AuCu (Pmma), neutral Au vacancy, 32-atom cell | LDA | electronic DOS in a window of about ±0.4 eV centered on the Fermi energy 0.265 states/eV per atom
Zr3VCo2 (Fmm2) | PBEsol | calculated electronic band gap 0.00 eV
BaCoGa4 (Pmma), neutral Ga-on-Co antisite, 24-atom cell | PBEsol | electronic DOS in a window of about ±0.4 eV centered on the Fermi energy 0.366 states/eV per atom
CdAs2 (cadmium diarsenide) (Pna21) | LDA (remark: doubtful: it includes the strain energy of another functional's geometry) | E_f 0.02 eV/atom [experimental value: CdAs2 (tetragonal, I4122): formation enthalpy = -17.5 kJ/mol (298 K)]
SrMgPd2Ga (I-4m2), neutral Sr interstitial, 25-atom cell | HSE06 | electronic DOS in a window of about ±0.4 eV centered on the Fermi energy 0.371 states/eV per atom
Ti3MoIr2 (Cmmm) | N12 | electronic DOS in a window of about ±0.2 eV centered on the Fermi energy 0.454 states/eV per atom
Ti3NbGe5Si3 (P2), neutral Nb antisite on the Ge site (next to 8 Ge, 2 Nb, 1 Si and 3 Ti), 36-atom cell | TM | electronic DOS in a window of about ±0.4 eV centered on the Fermi energy 0.381 states/eV per atom
HgGeSb2 (I-42d), (110) face, 4.5 Å film | HSE06 | EA 4.31 eV
ZnTe (zinc telluride) (P6422), S atom occupying a Te lattice site, 1 in 12 | LDA | calculated widest gap in the density of states around E_F 0.343 eV | calculated energy of the lowest unoccupied state relative to the highest occupied state 0.343 eV [experimental value: undoped ZnTe (cubic, F-43m): band gap = 2.28 eV (300 K, direct)]
stannite-type copper zinc germanium selenide, Ir atom occupying a Ge lattice site, 1 in 4 | MACE-MPA-0 (machine-learned potential) | energy of substitution 1.67 eV
Zr2TiSn2Se10 (C2/m), sheet, 1 layer | rVV10 | cleavage energy 0.38 J/m^2
CaBi2O6 (P-31m), (11-20) face, 8.3 Å film | LDA (remark: doubtful: it includes the strain energy of another functional's geometry) | specific surface energy 1.27 J/m^2
ScHfIrPd (F-43m), neutral Hf antisite on the Ir site, 32-atom cell | MS1 | electronic DOS in a window of about ±0.4 eV centered on the Fermi energy 0.737 states/eV per atom
Sr2Pd4P3 (I-4m2), (100) surface, 6.3 Å film | PBEsol | specific surface energy 1.23 J/m^2
Ag5Pb2O6 (P-31m) | r2SCAN | length of lattice vector a 5.945 angstrom | c-axis lattice parameter 6.468 angstrom [experimental value: a = 5.941, c = 6.435 Å (diffraction)]
ordered SnS1.25Se0.25Te0.5 (Pm), As atom occupying a S lattice site (site 5 of 5), 1 in 10 | HSE06+D3(BJ) | energy of substitution 1.13 eV